Computed values

Compound & Symmetry & System & Theory & Remark & top zone-centre optical mode [cm-1] & experiment \\
\hline
TiZrSnS6 & Cm & ε_biax = +1.6% in the (001) plane & rVV10 & without LO-TO splitting & 341 & - \\
ZnO & P63mc & +1% biaxial strain in the (11-20) plane & DFT-PBEsol & without LO-TO splitting & 537 & - \\
ordered InP0.5As0.25Sb0.25 & P-4m2 & - & PET-OMat-S (machine-learned potential) & without LO-TO splitting & 287 & - \\
In4Ga2P3As3 & P3m1 & - & DFT (LDA) & doubtful: the smearing may have much effect on the result; without LO-TO splitting & 360 & - \\
BaAgSn3 & I4mm & same cell size and shape as BaCuSn3 & DFT-HSE06 & without LO-TO splitting & 187 & - \\
WAl & P-6m2 & - & DFT-r2SCAN & without LO-TO splitting & 379 & - \\
Be4CdS5 & I-4m2 & - & PET-OMAD-S (machine-learned potential) & without LO-TO splitting & 630 & - \\
Hf2ZnN & P63/mmc & at a pressure of 3 GPa & PET-OMat-S (machine-learned potential) & without LO-TO splitting & 545 & - \\
B2PAs & I-42d & under uniaxial strain of -1.5% in the [110] direction & DFT-PBEsol & without LO-TO splitting & 800 & - \\
ordered In0.4Ga0.6P0.6As0.4 & R3m & - & DFT-PBEsol & without LO-TO splitting & 361 & - \\
Te & P3121 & shear strain of +3% between the [0001] and [1-100] directions & DFT-PBEsol & doubtful: it relaxed to a cell whose proportions differ from the given one's by over 8%; without LO-TO splitting & 129 & unstrained Te (P3221): highest zone-centre phonon 141 cm⁻¹ (Raman at room temperature) \\
AlHf4N4 & I4/m & at a pressure of 4 GPa & DFT-PBEsol & without LO-TO splitting & 578 & - \\